Simulation summary

Within PBE+D3(BJ), ScInTe3 in P3m1 is found to have a volume per atom of 33.5 Å³/atom.

In3Al2N5 in R3m was studied in PET-OMAD-S (machine-learned potential), where its volume per atom equals 13.4 Å³/atom.

Within MACE-MPA-0 (machine-learned potential), hexagonal Ni7Al2Pb2 in P-6m2, #187 is found to have a volume per atom of 14.3 Å³/atom.

Within DFT-PBE, monoclinic Au9HgSn2 in C2, #5 (under biaxial strain of +1% in the (001) plane) is found to have a volume per atom of 19.5 Å³/atom.

Within DFT-PBEsol, rhombohedral Lu2Pt8GaSb in R3m, #160 (at a pressure of 10 GPa) is found to have a volume per atom of 16.7 Å³/atom.

Within PET-OMAD-S (machine-learned potential), cubic thallium fluorosilicate (Tl2SiF6) in Fm-3m, #225 (under biaxial strain of -1% in the (111) plane) is found to have a volume per atom of 16.5 Å³/atom.

trigonal Na14Co2O9 in P-3, #147 was studied in PBE+U, where its volume per atom equals 14.4 Å³/atom.

orthorhombic CdSnO2 in Imma, #74 was studied in PBE+D3(BJ), where its volume per atom equals 17.0 Å³/atom.

Within DFT-PBEsol, Ge2Sb2Te5 in Cm (-2% biaxial strain in the (001) plane) is found to have a volume per atom of 29.0 Å³/atom.

Within DFT-PBEsol, hexagonal Mn5Si3 in P63/mcm, #193 (-1% uniaxial strain parallel to [11-20]) is found to have a volume per atom of 10.9 Å³/atom. Experimentally, unstrained Mn5Si3 (P63/mcm) has a volume of 12.38 Å³/atom (diffraction).

Within rVV10, cubic NiIn2O4 in Fd-3m, #227 is found to have a volume per atom of 13.2 Å³/atom.

full-Heusler CrCo2Si was studied in SevenNet-l3i5 (machine-learned potential), where its volume per atom equals 11.2 Å³/atom.

monoclinic InGa7P5As3 in Cm, #8 (+2% uniaxial strain parallel to [010]) was studied in GFN1-xTB (tight binding), where its volume per atom equals 23.4 Å³/atom.

WC-type niobium(III) nitride was studied in SCAN, where its volume per atom equals 11.0 Å³/atom. In the lab, it shows a volume of 10.44 Å³/atom (diffraction).

trigonal CaZn2P2 in P-3m1, #164 was studied in DFT-PBE, where its volume per atom equals 19.2 Å³/atom. In the lab, it shows a volume of 19.31 Å³/atom (diffraction).

Within DFT-PBEsol, antifluorite Rb2S in Fm-3m (-3% biaxial strain in the (001) plane) is found to have a volume per atom of 36.1 Å³/atom. As measured, unstrained Rb2S (Fm-3m) has a volume of 37.31 Å³/atom (diffraction).

Within r2SCAN+D3(BJ), tetragonal ZnCdTe2 in P-4m2, #115 is found to have a volume per atom of 30.9 Å³/atom.

Fe3Tl3Ge2O7 in P-1 was studied in PBE+U, where its volume per atom equals 22.9 Å³/atom.

trigonal FeMn2 in P-3m1, #164 was studied in PET-OMat-S (machine-learned potential), where its volume per atom equals 11.1 Å³/atom.

Within GFN1-xTB (tight binding), rock-salt lead monotelluride in Fm-3m, #225 is found to have a volume per atom of 30.2 Å³/atom. Measurements on it find a volume of 33.73 Å³/atom (diffraction).

SiGe in P63/mmc was studied in optB88-vdW, where its volume per atom equals 18.7 Å³/atom.

monoclinic ScBAs2 in Cm, #8 (under biaxial strain of -1.5% in the (001) plane) was studied in DFT-PBE, where its volume per atom equals 17.2 Å³/atom.

Within DFT (r2SCAN), rhombohedral CuBiO2 in R-3m, #166 is found to have a volume per atom of 13.2 Å³/atom.

orthorhombic Ni2CuIn3 in Cmmm, #65 was studied in DFT-PBEsol, where its volume per atom equals 17.1 Å³/atom.

Within SevenNet-l3i5 (machine-learned potential), rhombohedral Zr3N2 in R-3c, #167 is found to have a volume per atom of 14.7 Å³/atom.

orthorhombic Fe2Co in Fmmm, #69 was studied in PET-OMat-S (machine-learned potential), where its volume per atom equals 11.5 Å³/atom.

Within PET-OMat-S (machine-learned potential), Ba2LaAl3O9 in P-3m1 is found to have a volume per atom of 11.9 Å³/atom.

Within DFT-PBE, CsCl-type TiFe is found to have a volume per atom of 12.9 Å³/atom. Experiment gives it a volume of 13.18 Å³/atom (diffraction).

Within PET-OMat-S (machine-learned potential), WMoO6 in P4/n (-0.75% uniaxial strain along [100]) is found to have a volume per atom of 14.0 Å³/atom.

Within PET-MAD-S 1.6 (machine-learned potential), rhombohedral PdCoSi4 in R-3m, #166 (at a pressure of 10 GPa) is found to have a volume per atom of 13.4 Å³/atom.

Within DFT (LDA), orthorhombic ZrTiGe2 in Amm2, #38 is found to have a volume per atom of 16.6 Å³/atom.

trigonal Ga3NAs2 in P3m1, #156 was studied in PET-OMat-S (machine-learned potential), where its volume per atom equals 19.6 Å³/atom.